Simulation summary

PBE run on LaBeZrN3 (Cmcm) finished: theoretical E_gap = 0.13 eV
PBE run on LiSi2BO6 (C2) finished: theoretical E_gap = 5.64 eV
r2SCAN+rVV10 run on CaCrN2 (R-3m) finished: theoretical E_gap = 0.00 eV
r²SCAN run on BaLaCuO2(BO3) (P4bm) finished: theoretical E_gap = 0.54 eV
PBE0 run on kalicinite (KHCO3) finished: theoretical E_gap = 7.54 eV
r²SCAN run on ZrCr2B6 (P6/mmm), spin polarization neglected finished: theoretical E_gap = 0.00 eV
HSE06+D3 run on BiInO3 (Pnma) finished: theoretical E_gap = 3.77 eV
HSE06 run on ScTaO4 (I-4m2) finished: theoretical E_gap = 4.31 eV
HSE06+D3 run on ZnAsO2F (P1) finished: theoretical E_gap = 4.79 eV
r²SCAN run on Ba2Fe2OTe2F2 (I4/mmm) finished: theoretical E_gap = 0.86 eV
HSE06 run on CeOsGa (C2/m) finished: theoretical E_gap = 0.00 eV
HSE06 run on Bi2O2S (Pnnm) finished: theoretical E_gap = 1.55 eV
r2SCAN+U run on Al2VO4(PO4) (P3221) finished: theoretical E_gap = 4.12 eV
r²SCAN run on Cs2KPdF6 (I4/mmm) finished: theoretical E_gap = 1.15 eV
r²SCAN run on cubic TiP2O7 (Pa-3) finished: theoretical E_gap = 3.29 eV
DD-RSH-CAM run on LiBO2 (Cc) finished: theoretical E_gap = 12.55 eV; vs observed: LiBO2 (P21/c): optical gap 7.56 eV (vacuum-UV transmission cutoff)
HSE06 run on Li2BaPbF6 (Fm-3m) finished: theoretical E_gap = 6.56 eV
HSE06 run on BaPdS2 (Cmcm) finished: theoretical E_gap = 1.18 eV
r²SCAN run on U2Pt2In (P4/mbm) finished: theoretical E_gap = 0.00 eV; vs observed: band gap 0 eV (U3Si2 type, a metal, no gap)
r2SCAN+rVV10 run on Na3Sc3Zr2Se10 (Cm) finished: theoretical E_gap = 0.76 eV
r²SCAN run on TaCoB (Pnma), spin polarization neglected finished: theoretical E_gap = 0.00 eV
DD-r2SCANH with spin-orbit coupling run on chalcopyrite LiGaTe2 (I-42d) finished: theoretical E_gap = 2.56 eV; vs observed: band gap 2.31 eV (chalcopyrite)
HSE06 run on CdI2-type GeI2 finished: theoretical E_gap = 2.58 eV; vs observed: band gap 2.59 eV (optical measurement)
PBE run on Co9O (P-3m1) finished: theoretical E_gap = 0.00 eV
r2SCAN+rVV10 run on BiSn2S2Br3 (Cmcm) finished: theoretical E_gap = 0.99 eV
r2SCAN+rVV10 run on BaCo2Se4 (I4/m) finished: theoretical E_gap = 0.00 eV
HSE06 run on ScNbO4 (Pnc2) finished: theoretical E_gap = 4.92 eV; vs observed: ScNbO4 (monoclinic wolframite-type, P2/c): band gap 4.8 eV (powder, UV-vis diffuse reflectance)
HSE06 run on KCuSe (P63/mmc) finished: theoretical E_gap = 1.31 eV
HSE06 run on ordered AgTa0.5Nb0.5O3 (P21/c) finished: theoretical E_gap = 2.93 eV
r2SCANh run on Cu8B24S13 (P1) finished: theoretical E_gap = 1.79 eV
GW (G0W0 from r2SCAN) run on ullmannite-type BiIrSe, start: r²SCAN finished: theoretical E_gap = 1.17 eV
HSE06 run on LaY2GaO6 (Cmc21) finished: theoretical E_gap = 5.45 eV